Computed values

Ce1 Si1 (Cmcm) by r2SCAN (remark: the magnetic order is undecided) -> largest atomic moment 1.01 μB, magnetisation 0.28 T, size of the spin polarisation at Fermi level 25 %, lead of parallel spins over the best other order 2 meV per magnetic atom; vs measured: Ce1 Si1 (orthorhombic FeB-type, Pnma): saturation moment per atom 0.875 μB (single crystal)
Ni2 Sb1 Sn1 (Pmmn) by RPBE -> adsorption energy of H by RPBE -0.27 eV
Bi4 Cl21 Sb3 (R3) by r2SCAN+rVV10 -> formation energy -1.13 eV per atom
Be1 O4 Sr3 (R3̄c) by r2SCAN+rVV10 -> density 4.85 g/cm³, energy above competing phases 3 meV/atom, cohesive energy 5.68 eV/atom
Mg1 Rh1 Sb1 (Pnma) by r2SCAN+rVV10 -> shear modulus 31 GPa, Young's modulus 85 GPa
B2 C1 Ti2 (R3̄m), (011̄5) surface plane by r2SCAN -> work function 4.39 eV
NaGdGe38Se32S8 (P1) by HSE06 -> theoretical band gap 1.69 eV
Cu6 Li1 O8 (Pc) by r2SCAN -> largest atomic moment 0.50 μB, magnetisation 0.00 T, lead of parallel spins over the best other order -14 meV per magnetic atom